Calculated properties

With PBEsol, we obtain for calcite-type aluminum orthoborate (No. 167) an elastic modulus C13 of 93.92 GPa, an elastic modulus C33 of 329.0 GPa, an elastic modulus C44 of 113.6 GPa, a ν (Hill average) of 0.230, a longitudinal acoustic velocity (polycrystalline average) of 10.66 km s⁻¹ and a shear sound speed (polycrystalline) of 6.319 km s⁻¹. Calculations on BeCdSSe (No. 156) with PBEsol+D3(BJ) yield an elastic modulus C13 of 46.48 GPa, an elastic modulus C33 of 173.4 GPa, an elastic modulus C44 of 22.93 GPa, a ν (Hill average) of 0.327, a longitudinal acoustic velocity (polycrystalline average) of 4.604 km s⁻¹ and a shear sound speed (polycrystalline) of 2.335 km s⁻¹. Calculations on GaAl₂Sb₂As (No. 119) with PBEsol yield an elastic modulus C13 of 43.39 GPa, an elastic modulus C33 of 85.88 GPa, an elastic modulus C44 of 41.01 GPa, a ν (Hill average) of 0.266, a HV (empirical estimate) of 4.905 GPa and a longitudinal acoustic velocity (polycrystalline average) of 4.724 km s⁻¹. Calculations on Al4P3As (R3m) with PBEsol yield an elastic modulus C13 of 44.50 GPa, an elastic modulus C33 of 159.9 GPa, an elastic modulus C44 of 38.79 GPa, a ν (Hill average) of 0.274, a HV (empirical estimate) of 6.664 GPa and a longitudinal acoustic velocity (polycrystalline average) of 7.224 km s⁻¹. Calculations on Ca₂AsBr (No. 166) with PBEsol yield an elastic modulus C13 of 20.14 GPa, an elastic modulus C33 of 51.15 GPa, an elastic modulus C44 of 19.22 GPa, a ν (Hill average) of 0.248, a longitudinal acoustic velocity (polycrystalline average) of 4.216 km s⁻¹ and a shear sound speed (polycrystalline) of 2.441 km s⁻¹. Calculations on SiTaC2 (R-3m) with PBEsol yield an elastic modulus C13 of 129.1 GPa, an elastic modulus C33 of 580.0 GPa, an elastic modulus C44 of 140.3 GPa, a direction-averaged Drude plasma frequency of 5.819 eV, a ħω_p,ab of 5.544 eV and a c-axis Drude plasma frequency of 6.334 eV. Calculations on wurtzite ZnO (P63mc) (at 2 GPa) with PBEsol yield an elastic modulus C13 of 122.0 GPa, an elastic modulus C33 of 223.0 GPa, an elastic modulus C44 of 33.86 GPa, a ν (Hill average) of 0.388, a longitudinal acoustic velocity (polycrystalline average) of 5.960 km s⁻¹ and a shear sound speed (polycrystalline) of 2.552 km s⁻¹. In experiments on ZnO (P63mc) at ambient pressure, the C33 is 210.9 GPa (single crystal) and the C44 is 42.47 GPa. In experiments on ZnO (hexagonal, P63mc) at ambient pressure, the Poisson's ratio is 0.358 (polycrystal, 293 K). In experiments on ZnO (wurtzite, P63mc) at ambient pressure, the transverse speed of sound is 2945 m/s. In experiments on ZnO (zincite, P63mc) at ambient pressure, the C13 is 105.1 GPa (single crystal, 298 K) and the longitudinal speed of sound is 6.4 km/s. With PBE+D3(BJ), we obtain for GaAlO₃ (No. 160) an elastic modulus C13 of 79.64 GPa, an elastic modulus C33 of 71.13 GPa, an elastic modulus C44 of 47.45 GPa and a ν (Hill average) of 0.309. With r2SCAN+D4, we obtain for ordered InP₀.₅As₀.₅ (No. 166) an elastic modulus C13 of 61.86 GPa, an elastic modulus C33 of 117.2 GPa, an elastic modulus C44 of 45.52 GPa, a ν (Hill average) of 0.306, a longitudinal acoustic velocity (polycrystalline average) of 4.465 km s⁻¹ and a shear sound speed (polycrystalline) of 2.361 km s⁻¹. Calculations on NbRhCoAl (No. 99) with PBEsol yield an elastic modulus C13 of 168.2 GPa, an elastic modulus C33 of 328.3 GPa, an elastic modulus C44 of 126.8 GPa, a direction-averaged Drude plasma frequency of 5.352 eV, a ħω_p,ab of 5.361 eV and a ρ0λ averaged over transport directions of 8.736 10⁻¹⁶ Ω m². Calculations on TlSe-type thallium indium disulfide with PBEsol yield an elastic modulus C13 of 17.53 GPa, an elastic modulus C33 of 97.86 GPa, an elastic modulus C44 of 11.28 GPa, a ν (Hill average) of 0.299, a longitudinal acoustic velocity (polycrystalline average) of 2.876 km s⁻¹ and a shear sound speed (polycrystalline) of 1.539 km s⁻¹. With PBEsol, we obtain for Al3PAs2 (I-4m2) an elastic modulus C13 of 58.21 GPa, an elastic modulus C33 of 113.4 GPa, an elastic modulus C44 of 53.70 GPa, a ν (Hill average) of 0.272, a HV (empirical estimate) of 6.260 GPa and a longitudinal acoustic velocity (polycrystalline average) of 6.347 km s⁻¹. Calculations on epsilon-HfH2 (I4/mmm) with PBEsol yield an elastic modulus C13 of 127.6 GPa, an elastic modulus C33 of 181.1 GPa, an elastic modulus C44 of 41.58 GPa, a ν (Hill average) of 0.397, a longitudinal acoustic velocity (polycrystalline average) of 4.150 km s⁻¹ and a shear sound speed (polycrystalline) of 1.714 km s⁻¹. Calculations on WC-type tantalum monocarbide with PBEsol yield an elastic modulus C13 of 150.9 GPa, an elastic modulus C33 of 785.0 GPa, an elastic modulus C44 of 86.02 GPa, a ν (Hill average) of 0.297, a longitudinal acoustic velocity (polycrystalline average) of 5.982 km s⁻¹ and a shear sound speed (polycrystalline) of 3.212 km s⁻¹. In the lab, TaC (face centered cubic, Fm-3m) shows a Poisson's ratio of 0.24. With PBEsol, we obtain for hexagonal magnesium diboride an elastic modulus C13 of 43.75 GPa, an elastic modulus C33 of 261.0 GPa, an elastic modulus C44 of 78.57 GPa, a ν (Hill average) of 0.179, a longitudinal acoustic velocity (polycrystalline average) of 10.91 km s⁻¹ and a shear sound speed (polycrystalline) of 6.824 km s⁻¹. In the lab, MgB2 (P6/mmm) shows a Poisson's ratio of 0.183 (ceramic, resonant ultrasound spectroscopy). Calculations on TaMoC₂ (No. 187) with r2SCAN yield an elastic modulus C13 of 150.6 GPa, an elastic modulus C33 of 834.2 GPa, an elastic modulus C44 of 159.9 GPa, a direction-averaged Drude plasma frequency of 4.515 eV, a ħω_p,ab of 5.195 eV and a c-axis Drude plasma frequency of 2.679 eV. Calculations on face-centered tetragonal indium with PBEsol yield an elastic modulus C13 of 43.26 GPa, an elastic modulus C33 of 50.09 GPa, an elastic modulus C44 of 13.33 GPa, a ν (Hill average) of 0.453, a longitudinal acoustic velocity (polycrystalline average) of 2.596 km s⁻¹ and a shear sound speed (polycrystalline) of 0.761 km s⁻¹. In the lab, it shows a C13 of 41.51 GPa (tetragonal, single crystal, 300 K, adiabatic), a C33 of 44.6 GPa (tetragonal, In type), a C44 of 6.55 GPa (single crystal, 293 K), a Poisson's ratio of 0.441 (polycrystal, 298 K), a longitudinal speed of sound of 2.56 km/s (polycrystal, 293 K) and a transverse speed of sound of 0.91 km/s. With LDA, we obtain for HgBeS₂ (No. 160) an elastic modulus C13 of 58.70 GPa, an elastic modulus C33 of 183.0 GPa, an elastic modulus C44 of 31.11 GPa, a ν (Hill average) of 0.324, a longitudinal acoustic velocity (polycrystalline average) of 4.359 km s⁻¹ and a shear sound speed (polycrystalline) of 2.223 km s⁻¹. Calculations on HfSnS4 (I-4) with PBEsol yield an elastic modulus C13 of 14.05 GPa, an elastic modulus C33 of 29.42 GPa, an elastic modulus C44 of 10.84 GPa, a ν (Hill average) of 0.248, a longitudinal acoustic velocity (polycrystalline average) of 2.181 km s⁻¹ and a shear sound speed (polycrystalline) of 1.262 km s⁻¹. Calculations on IrAgCu₂ (No. 156) with PBEsol yield an elastic modulus C13 of 115.5 GPa, an elastic modulus C33 of 293.3 GPa, an elastic modulus C44 of 44.36 GPa, a direction-averaged Drude plasma frequency of 6.813 eV, a ħω_p,ab of 7.335 eV and a c-axis Drude plasma frequency of 5.626 eV. With PBEsol, we obtain for SrGaSnH (No. 156) an elastic modulus C13 of 20.33 GPa, an elastic modulus C33 of 54.20 GPa, an elastic modulus C44 of 32.73 GPa, a ν (Hill average) of 0.196, a longitudinal acoustic velocity (polycrystalline average) of 4.068 km s⁻¹ and a shear sound speed (polycrystalline) of 2.502 km s⁻¹. With PBEsol, we obtain for AgCuAl (No. 156) an elastic modulus C13 of 79.42 GPa, an elastic modulus C33 of 218.6 GPa, an elastic modulus C44 of 36.51 GPa, a direction-averaged Drude plasma frequency of 7.625 eV, a ħω_p,ab of 7.364 eV and a c-axis Drude plasma frequency of 8.121 eV. With PBEsol, we obtain for InAl₃Sb₂As₂ (No. 115) an elastic modulus C13 of 44.42 GPa, an elastic modulus C33 of 84.38 GPa, an elastic modulus C44 of 38.89 GPa, a ν (Hill average) of 0.278, a HV (empirical estimate) of 4.579 GPa and a longitudinal acoustic velocity (polycrystalline average) of 4.696 km s⁻¹. Calculations on CuAl (No. 187) with PBEsol yield an elastic modulus C13 of 81.21 GPa, an elastic modulus C33 of 257.4 GPa, an elastic modulus C44 of 52.84 GPa, a ν (Hill average) of 0.311, a longitudinal acoustic velocity (polycrystalline average) of 5.822 km s⁻¹ and a shear sound speed (polycrystalline) of 3.050 km s⁻¹.